DFT results

Task: estimate the r2SCAN result for KNa<sub>2</sub>BO<sub>3</sub> in #59.
Answer: hole effective mass in the heaviest direction 10.75 m0, splitting between the top two valence bands at the VBM 0.20 eV, minimum CB to CB+1 separation ΔE<sub>min</sub> around the CBM 2.67 eV and smallest separation ΔE<sub>min</sub> to the next band for near-edge hole states 0.03 eV

Q: What does r2SCAN+rVV10 give for KYTe<sub>2</sub> in #166?
A: The calculated Kane energy at the minimum direct band gap is 2.81 eV.

Experimentally, AgGaO2 (Pna21) has a band gap of 2.19 eV (powder).
Q: What does r2SCAN give for beta-silver gallium oxide?
A: The calculated E<sub>g</sub> is 0.72 eV.

Task: estimate the r2SCAN result for Al<sub>4</sub>SnS<sub>4</sub> in #205.
Answer: net magnetic moment μ 0.00 μB/atom

Task: estimate the r2SCAN+rVV10 result for CuSi<sub>2</sub>P<sub>3</sub> in #9.
Answer: net magnetic moment μ 0.00 μB/atom

Q: What does r2SCAN+rVV10 give for Tl<sub>2</sub>MgCl<sub>4</sub> in #139?
A: The net magnetic moment μ is 0.00 μB/atom.

Task: estimate the a calculation of effective masses (r2SCAN on HSE06's structure, without spin-orbit coupling) result for MgCdSn<sub>2</sub>O<sub>6</sub> in #38.
Answer: ⟨m<sub>h</sub>*⟩ 3.62 m0, conduction-band density of states effective mass 0.23 m0, minimum directional electron effective mass 0.22 m0, electron effective mass in the heaviest direction 0.24 m0, vertical energy gap from the conduction band edge to the next band up 3.49 eV and DOS effective mass m<sub>d</sub>* for holes 8.21 m0

Q: What does r2SCAN, of the electrons alone, at long wavelengths give for BeHfF6 in P1?
A: The refractive index n is 1.530 and the birefringence Δn is 0.032.

Q: What does r2SCAN give for Lu<sub>2</sub>O<sub>2</sub>S (lutetium oxysulfide) in #164?
A: The hole effective mass in the heaviest direction is 7.27 m0, the splitting between the top two valence bands at the VBM is 0.00 eV, the minimum CB to CB+1 separation ΔE<sub>min</sub> around the CBM is 1.48 eV and the smallest separation ΔE<sub>min</sub> to the next band for near-edge hole states is 0.00 eV.

Task: estimate the r2SCAN result for Ir6GeP2 in P-3m1.
Answer: net magnetic moment μ 0.00 μB/atom

In the lab, SnTe (Fm-3m) shows a volume of 31.11 Å³/atom (diffraction).
Q: What does r2SCAN+rVV10 give for SnTe (tin monotelluride) in #194?
A: The V/N is 32.1 A^3/atom.

Task: estimate the r2SCAN+rVV10 result for CsSn2Br5 in Ima2 (remark: without LO-TO splitting).
Answer: highest-frequency Γ mode without LO–TO splitting 180 1/cm

Task: estimate the r2SCAN result for Sr<sub>2</sub>IrN<sub>2</sub> in #139.
Answer: ΔE<sub>f</sub> -0.71 eV/atom

Task: estimate the r2SCAN+rVV10 result for TlCaYSe<sub>3</sub> in #44.
Answer: m<sub>e</sub>* 0.74 m0

Task: estimate the r2SCAN result for HfMoGe in #189.
Answer: maximum magnetic moment on an individual atom 0.50 μB, magnetisation μ<sub>0M</sub> 0.16 T, unsigned degree of spin polarisation at E<sub>F</sub> 44 % and energy by which FM order is favored over the best competing order 14 meV per magnetic atom

Task: estimate the r2SCAN+rVV10 result for InGa3AsP3 in Cm.
Answer: average effective mass of the heavier carrier 0.31 m0